hybrid DFT (HSE06) gives AlLa3O6 [No. 36] a theoretical E_g (direct) of 5.86 eV.
a search for surface states (r2SCAN) predicts that BeO [P42/mnm] has a theoretical intrusion of filled surface bands into the bulk gap of 0.25 eV.
r2SCAN+rVV10 gives HfSbTe [No. 71] a shear modulus of 56 GPa and an E-modulus of 138 GPa.
learned potential, on a structure that it relaxed and DFT didn't gives the (001) face of Zr6AlN4 [No. 63] an E_ads of CO (MLIP energy and geometry, no DFT relaxation) of -2.84 eV.
r2SCAN+rVV10 gives NbZrB2 [No. 38] a shear modulus of 176 GPa and an E-modulus of 417 GPa.
r2SCAN+rVV10 predicts that ZrGe2O6 [No. 162] has an enthalpy of formation of -2.51 eV per atom.
r2SCAN+rVV10 gives Cu12As4S13 [No. 217] (remark: the magnetic order is undecided) a largest site-resolved magnetic moment of 0.13 μ_B, a saturation magnetisation μ_0M_s of 0.04 T, a modulus of the electron spin polarization P(E_F) of 51 % and a FM stabilisation energy against the most favourable competing order of 3.3 meV per magnetic atom.
As measured, CuLa3GeS7 (P63) has a band gap of 2.57 eV (hexagonal, approximate value). hybrid DFT (HSE06) gives CuLa3GeS7 [No. 173] a theoretical E_g (direct) of 2.93 eV, a density ρ of 4.73 g cm⁻³ and an energy above the lowest-energy combination of other phases of -55 meV atom⁻¹.
When InY2 (P63/mmc) is measured, the volume is 28.26 Å³/atom (diffraction). DFT (PBEsol) gives InY2 [No. 194] an atomic volume of 27.2 Å³ per atom.
r2SCAN+U gives MnCa4O5 [No. 87] an atomic volume of 13.2 Å³ per atom.
DFT (r2SCAN) predicts that Pt3Pd4 [No. 12] has an atomic volume of 15.4 Å³ per atom.
DFT (r2SCAN) gives Al2TeSe2 [Cc] a density ρ of 4.09 g cm⁻³, an energy above the lowest-energy combination of other phases of 54 meV atom⁻¹ and an energy of cohesion of 3.73 eV per atom.
Measurements on LaVO4 (P21/c) find a volume of 13.91 Å³/atom (diffraction). DFT (r2SCAN) predicts that monoclinic lanthanum orthovanadate has an atomic volume of 13.9 Å³ per atom.
r2SCAN+rVV10 predicts that the (11-1) face of SnZnCu2Te2Se2 [No. 5] has a surface energy per unit area of 0.51 J/m2.
In the lab, CdSe (P63mc) shows a volume of 28.05 Å³/atom (diffraction). DFT (r2SCAN) predicts that zinc blende cadmium(II) selenide has an atomic volume of 28.8 Å³ per atom.
the study of a defect (r2SCAN+rVV10, against HSE06's band edges) gives Cd_i in BiNa2Rb [No. 59] a ΔE_f of the defect at midgap under optimal growth conditions for its formation of 0.28 eV and a ΔE_f of the interstitial (E_F at mid-gap, μ of the pure element) of 0.22 eV.